formula & space group & method & result & measured \\
\hline
Cs2HfI6 & P-3m1 & r2SCAN & calculated minimum direct energy gap 2.54 eV & - \\
α-SnSe & - & HSE06 & calculated minimum direct energy gap 1.30 eV & smallest direct gap = 1.2 eV (orthorhombic, 300 K) \\
Cl5 Cs1 Hg2 & P31m & r²SCAN+rVV10 & calculated minimum direct energy gap 2.50 eV & - \\
As2 Ba1 Pd1 & Cmcm & HSE06 & calculated minimum direct energy gap 0.78 eV & - \\
Au1 P1 Sn1 & Cc & optB86b-vdW & calculated minimum direct energy gap 0.36 eV & - \\
Cl3 H4 N1 & P4/nmm & HSE06 & calculated minimum direct energy gap 3.69 eV & - \\
Ca2 O6 Pd1 Ti1 & C2/m & HSE06 & calculated minimum direct energy gap 2.92 eV & - \\
Y2AsO3F3 & P-1 & HSE06 & calculated minimum direct energy gap 5.53 eV & - \\
PdPS & Pbcn & r2SCAN & calculated minimum direct energy gap 1.33 eV & band gap = 1.4 eV (single crystal, 300 to 450 K, thermal gap, twice the activation energy, resistivity vs temperature) \\
Ca1 O3 Sn1 & R$\bar{3}$ & HSE06 & calculated minimum direct energy gap 5.13 eV; ρ$_{calc}$ 5.15 g cm⁻³; energy above the lowest-energy combination of other phases -10 meV atom⁻¹ & Ca1 O3 Sn1 (perovskite type, Pnma): density = 5.572 g/cm³ (X-ray cell volume) \\
Bi1 O6 Rb1 Ti2 & Amm2 & HSE06 & calculated minimum direct energy gap 4.45 eV & - \\
Ba1 F2 & P$\bar{3}$m1 & HSE06 & calculated minimum direct energy gap 8.11 eV & Ba1 F2 (Fm-3m): smallest direct gap = 11.0 eV (far-UV reflectance) \\
Cd1 O2 Tl2 & I4/mmm & HSE06 & calculated minimum direct energy gap 1.13 eV; ρ$_{calc}$ 8.17 g cm⁻³ & - \\
La4 O12 Ti3 & R$\bar{3}$ & HSE06 & calculated minimum direct energy gap 4.57 eV & band gap = 3.95 eV (powder, diffuse reflectance onset) \\
H3 I1 Sr2 & P$\bar{3}$m1 & HSE06 & calculated minimum direct energy gap 3.60 eV & - \\
Na2 O3 Pd1 & C2/m & r2SCAN & calculated minimum direct energy gap 1.63 eV & - \\